First-principles data

r2SCAN predicts that a neutral C vacancy (next to 3 Mo and 3 W) in W2MoC3 (space group P-6m2) (24-atom cell, from the pure elements) has an E_form of 2.80 eV.
PET-OMAD-S (machine-learned potential) gives NbTaHfC₃ (space group Imm2) (remark: without LO-TO splitting) a highest optical phonon frequency at Γ of 648 cm-1.
In experiments on AgCl (Fm-3m), the ionisation energy is 6 eV (photoemission threshold). PBE gives the (110) surface of rock-salt AgCl (space group Fm-3m) (9.6 Å film) an ionization potential (IP) of 5.42 eV.
PBE+D3(BJ) gives a Ta dopant on a Zr site in Sn₂ZrS₆ (space group P3̄m1) (sublattice concentration 1/4) (remark: doubtful) a net magnetic moment of the simulation cell (spin only) of 0.334 μ_B and a maximum spin magnetic moment on a single atom of 0.113 μ_B.
LAK predicts that the (112̄0) surface of Al₂AsBi (space group P3m1) (12.8 Å thick film) has an ionization potential (IP) of 4.48 eV.
LDA gives Nb₃TaO₈ (space group Cmmm) an electronic density of states near the Fermi level (within about 0.4 eV) of 0.485 states/eV per atom.
PBEsol predicts that Al₂InSb₃ (space group P3m1) has a volume of 31.0 Å^3/atom.
r2SCAN predicts that Al2PAs (space group R3m) has a calculated electronic band gap of 1.73 eV.
r2SCAN gives the (100) surface of Ni2InSb (space group Pmn21) (7.7 Å film) an electronic density of states near the Fermi level (within about 0.2 eV) of 0.481 states/eV per atom.
LDA gives the (100) surface of In₅As₃Sb₂ (space group Imm2) (9.0 Å thick film) (remark: doubtful: it includes the strain energy of another functional's geometry) a specific surface energy of 0.57 J/m^2.
r2SCAN gives Zr substituting for W (next to 6 Ge and 4 Si) in WSiGe (space group Pmmn) (1 in 8) a ΔE_sub of -0.79 eV.
PBEsol predicts that the (112̄0) surface of MoNaO₂ (space group R3̄m) (4.2 Å thick film) has an E_vac − EF of 2.46 eV.
PET-OMat-S (machine-learned potential) gives neutral Ge on the Si site (site 2 of 5) in GeSi₅N₈ (space group Pm) (28-atom simulation cell, with respect to the elemental phases) an E_form of 2.67 eV.
LDA gives S substituting for I in CsKHI (space group P4mm) (1 in 8) an a of 4.512 Å, a unit-cell edge length c of 7.373 Å, a doped-site bond distance d_avg, averaged over the 6 nearest neighbours of 3.118 Å and a relative change in mean atomic volume of -3.348 %.
PBE gives Pt₄GeSi₃ (space group Pm) a formation energy per atom of -0.61 eV per atom.
In the lab, Co (P63/mmc) shows a work function of 5 eV (UPS). PBEsol gives the (001) surface of Co (space group Fd-3m) (7.6 Å film) an E_vac − EF of 3.58 eV.
PBE predicts that neutral P on the As site (site 3 of 6) in Al₇PAs₆ (space group R3m) (supercell of 56 atoms) has an average nearest-neighbor outward relaxation at the defect site of -0.059 Å and a maximum atomic displacement in the host lattice of 0.073 Å.
PBEsol gives ScYLa₂Be₄O₁₀ (space group P1) a mean bond length at the Sc site for 6-fold coordination of 2.202 Å.
vdW-DF-cx gives the (100) surface of Al₄RuMo (space group Cmmm) (4.5 Å thick film) an electronic density of states near the Fermi level (within about 0.2 eV) of 0.925 states/eV per atom.
MACE-MPA-0+D3(BJ) (machine-learned potential) predicts that an atomically thin sheet of Sn₃HfS₈ (space group P3̄m1) (1-layer-thick film) has a cleaving energy of 0.41 J/m^2.
r2SCAN predicts that the (0001) surface of heazlewoodite (trinickel disulfide) (4.7 Å thick film) has an electronic density of states near the Fermi level (within about 0.2 eV) of 1.139 states/eV per atom.
LDA gives the (100) surface of HfTiO₄ (hafnium titanate) (space group P4̄2₁m) (4.7 Å thick film) a specific surface energy of 1.27 J/m^2.
r2SCAN gives a vanadium dopant on a Mo site (site 1 of 2) in MoTaN₂ (space group P3̄m1) (sublattice concentration 1/8) an electronic density of states near the Fermi level (within about 0.4 eV) of 0.410 states/eV per atom.
PBE predicts that neutral H at an interstitial site in beta-silicon carbide (supercell size: 54 atoms, chemical potential limit: C-rich) has an E_form of 2.59 eV.
PET-OMat-S (machine-learned potential) predicts that Co3PtSi4 (space group R3) has a bulk elastic modulus of 206 GPa.
PBE predicts that neutral Nb on the Ta site in Nb₃TaP₄ (space group C2) (supercell of 32 atoms) (remark: doubtful) has a calculated occupied-unoccupied gap of 0.132 eV.
PBEsol gives a Cd dopant on an Al site (site 1 of 2) in Al₂Ga₃N₅ (space group Cm) (sublattice concentration 1/6) a ΔE_sub of 5.70 eV.
PBE+D3(BJ) gives an atomically thin sheet of 3R-tungsten disulphide (space group R3m) (5-layer) a cleaving energy of 0.58 J/m^2.
PBEsol gives the (101̄0) surface of PtMg₂Si (space group P6₃/mmc) (11.1 Å thick film) a specific surface energy of 1.55 J/m^2.
revPBE predicts that Sn₂GeSi (space group C2/m) (remark: doubtful) has an electronic density of states near the Fermi level (within about 0.2 eV) of 0.060 states/eV per atom.
PBE gives the (010) surface of Al₂InAsSb₂ (space group Cm) (4.4 Å thick film) a calculated Eg (direct) of 1.407 eV.
PET-OMat-S (machine-learned potential) predicts that a neutral Cl interstitial in Cd₂AgCCl (space group Pm) (30-atom simulation cell, with respect to the elemental phases) has an E_form of 0.63 eV.